tetragonal Ti2V2Au (No. 139) was studied in WC, where its computed band gap equals 0.00 eV. orthorhombic CN (No. 58) (under biaxial strain of +0.5% in the (010) plane) was studied in DD-r2SCANH, where its computed band gap equals 5.61 eV. Within hybrid DFT (HSE06), rhombohedral AuGaO2 (No. 166) (at a pressure of 20 GPa) is found to have a computed band gap of 1.24 eV. monoclinic Ag2PbCl4 (No. 12) was studied in DD-RSH-CAM, where its computed band gap equals 5.16 eV. HgMoO4 (C2/c) (-2.4% biaxial strain in the (100) plane) was studied in DFT (r2SCAN), where its computed band gap equals 2.47 eV. Within DFT-PBEsol, orthorhombic V5In (No. 65) is found to have a computed band gap of 0.00 eV. zinc-blende aluminum nitride (-2% axial strain in the [110] direction) was studied in TM, where its computed band gap equals 3.14 eV. Experimentally, unstrained AlN (zinc blende, F-43m) has a band gap of 5.34 eV (indirect). Within DFT-PBEsol, triclinic Na2InAsIBr5 (No. 1) is found to have a computed band gap of 1.05 eV. Within hybrid DFT (HSE06), orthorhombic MgCuTe2 (No. 38) (using the MgAgTe2 cell parameters) (remark: doubtful: it relaxed to a cell whose proportions differ from the given one's by over 8%) is found to have a computed band gap of 0.00 eV. TaNb2N3 (Cm) was studied in revTPSS, where its computed band gap equals 0.00 eV. trigonal SrCa2O3 (No. 164) (at a pressure of 2 GPa) was studied in hybrid DFT (HSE06), where its computed band gap equals 4.95 eV. Within TM, orthorhombic trititanium aluminide (Ti3Al) (No. 59) is found to have a computed band gap of 0.00 eV. When Ti3Al (P63/mmc) is measured, the band gap is 0 eV (metallic, no gap). rhombohedral ordered Cd0.2Zn0.8Se (No. 160) (under biaxial strain of -1.5% in the (0001) plane) was studied in revM11 (remark: doubtful: the k-mesh, or the interpolation on it, may be too coarse), where its computed band gap equals 7.70 eV. Experiment gives Cd0.2Zn0.8Se (alloy, zincblende, F-43m) a band gap of 2.37 eV (film, 300 K, spectroscopic ellipsometry). tetragonal rubidium hydrosulfide (RbHS) (No. 87) (using the CsHS cell parameters) was studied in DFT (LDA), where its computed band gap equals 2.98 eV. cubic calcium zirconate (CaZrO3) (No. 221) (using the CaGeO3 cell parameters) was studied in HISS, where its computed band gap equals 5.78 eV. Within revPBE0, Ti2Sn3S7Se3 (P3m1) (+1.5% uniaxial strain along [11-20]) (remark: doubtful: the cells may differ in a second way, such as a distortion that only some of them made, so their differences needn't come from the stated change) is found to have a computed band gap of 1.65 eV. Hf3RuN4 (Cmmm) (on the lattice of Hf3TiN4) was studied in DFT-PBEsol, where its computed band gap equals 0.00 eV. trigonal Mg2Pd3Ga (No. 164) (using the Mg2Pd3Sn cell parameters) was studied in DFT (LDA), where its computed band gap equals 0.00 eV. BaSrPb2O6 (I-42m) was studied in r2SCAN50, where its computed band gap equals 3.34 eV. monoclinic SnSi2Ge3 (No. 8) (under biaxial strain of -2% in the (001) plane) was studied in DFT-PBEsol (remark: doubtful: the gap is so narrow that the bands may be crossed or inverted), where its computed band gap equals 0.04 eV. Within hybrid DFT (HSE06), rhombohedral MgIn2SnO6 (No. 146) is found to have a computed band gap of 3.46 eV. Within DFT-PBEsol, SnGeN2 (I-42d) (on the lattice of ZnGeN2) is found to have a computed band gap of 0.00 eV. Within hybrid DFT (HSE06), Nb3CoAl3Ga2 (P-62m) (on the lattice of Nb3CoAl3Si2) is found to have a computed band gap of 0.00 eV. trigonal HfSeTe (No. 164) was studied in HISS, where its computed band gap equals 0.00 eV. Within hybrid DFT (HSE06), orthorhombic ordered Ge0.2Si0.8C (No. 44) (using the SnSi4C5 cell parameters) is found to have a computed band gap of 2.22 eV. Within DFT-PBEsol, LaBi4AgS8 (R3m) is found to have a computed band gap of 1.41 eV. monoclinic ordered ZnSe0.75Te0.25 (No. 8) was studied in rev-vdW-DF2, where its computed band gap equals 0.62 eV. Mo3Cr (Pm-3n) was studied in hybrid DFT (HSE06), where its computed band gap equals 0.00 eV. tetragonal aluminum phosphide (AlP) (No. 136) was studied in evGW@r2SCAN, where its computed band gap equals 2.82 eV. In the lab, AlP (adamantine, F-43m) shows a band gap of 2.41 eV (300 K). Within DFT (LDA), monoclinic ZrCu2 (No. 11) (using the ZrGe2 cell parameters) is found to have a computed band gap of 0.00 eV. Within r2SCANh, monoclinic ZrSn2S2Se4 (No. 12) is found to have a computed band gap of 1.01 eV. Within hybrid DFT (HSE06), trigonal CaNi2AgZn2 (No. 164) is found to have a computed band gap of 0.00 eV.